DFT results

In the lab, unstrained BN (hexagonal, P63/mmc) shows a band gap of 5.97 eV (single crystal).
Task: estimate the DFT (PBEsol) result for w-BN (+2.25% shear strain between [11-20] and [1-100]).
Answer: calculated Eg 4.87 eV

Task: estimate the hybrid DFT (HSE06) result for Al7P2As3N2 (R3m).
Answer: calculated Eg 0.19 eV

Q: What does hybrid DFT (HSE06) give for MgCr₂SnO₆ (R3, rhombohedral)?
A: The calculated Eg is 4.26 eV.

In the lab, Li2O (Fm-3m) shows an optical gap of 6.6 eV (optical absorption).
Task: estimate the HSE06@PBE result for antifluorite Li₂O.
Answer: calculated Eg 6.66 eV

Task: estimate the WC result for ScZr₄NbSi₄ (P4/m, tetragonal).
Answer: calculated Eg 0.00 eV

Q: What does DD-RSH-CAM give for HfW₂O₈ (C2/m, monoclinic)?
A: The calculated Eg is 6.70 eV.

Task: estimate the HISS result for HfRhIrSn (F4̄3m, cubic).
Answer: calculated Eg 0.00 eV

Task: estimate the DFT (r2SCAN) result for In₃Ga₂Al₂P₇ (R3m, rhombohedral).
Answer: calculated Eg 1.45 eV

Q: What does HISS give for Zr₃RuAl₃Sn₂ (P6̄2m, hexagonal)?
A: The calculated Eg is 0.00 eV.

Q: What does DFT (r2SCAN) give for RbSc₂Cl₇ (Cmmm, orthorhombic)?
A: The calculated Eg is 2.86 eV.

Measurements on Zr3N4 (cubic (c-Zr3N4), I-43d) find a band gap of 1.6 eV.
Task: estimate the LDA+U result for Zr₃N₄ (R3̄m, rhombohedral).
Answer: calculated Eg 1.03 eV

Q: What does mBJ give for Ti₃Pt₃Ge₂Si (I4̄m2, tetragonal)?
A: The calculated Eg is 1.10 eV.

In experiments on Bi0.5Na0.5TiO3 (rhombohedral perovskite, R3c), the band gap is 3.3 eV.
Task: estimate the DFT-LDA result for NaTi₂BiO₆ (R3, rhombohedral).
Answer: calculated Eg 2.66 eV

Q: What does B3PW91 give for Hg₃Zn₂Te₅ (I4̄m2, tetragonal) (+1.2% uniaxial strain along [001])?
A: The calculated Eg is 0.87 eV.

Task: estimate the DD-RSH-CAM result for Cs₂LiInCl₆ (P3̄m1, trigonal).
Answer: calculated Eg 7.19 eV

Q: What does hybrid DFT (HSE06) give for ZrTi2HfO8 (Cmmm) (on the lattice of ZrTi2GeO8)?
A: The calculated Eg is 3.97 eV.

Q: What does SCAN give for FrPdH₂ (Cmcm, orthorhombic)?
A: The calculated Eg is 0.00 eV.

Experimentally, YTaO4 (P2/c) has an optical gap of 5.1 eV (at an unstated temperature, from absorption and luminescence, on a powder).
Q: What does DD-RSH-CAM+SOC give for M'-YTaO4 (P2/c)?
A: The calculated Eg is 7.04 eV.

Task: estimate the r2SCAN+rVV10 result for Pt5S3Se5Te2 (P3m1) (-2% biaxial strain in the (0001) plane).
Answer: calculated Eg 0.00 eV

Q: What does optB88-vdW give for Ir₂SnPb₃ (Pn3̄m, cubic) (+3% shear strain between [001] and [110])?
A: The calculated Eg is 0.00 eV.

Task: estimate the hybrid DFT (HSE06) result for Cd₃ZnSe₂Te₂ (Amm2, orthorhombic).
Answer: calculated Eg 1.35 eV

Task: estimate the DD-r2SCANH result for NaInSe₂ (I4̄2d, tetragonal) (on the lattice of NaGaSe2).
Answer: calculated Eg 3.22 eV

Task: estimate the RS-DDH+SOC result for Ag₂ScF₅ (Immm, orthorhombic) (at 6 GPa).
Answer: calculated Eg 5.05 eV

Q: What does r2SCAN+D3(BJ) give for BaYAgSe3 (Cmcm)?
A: The calculated Eg is 1.64 eV.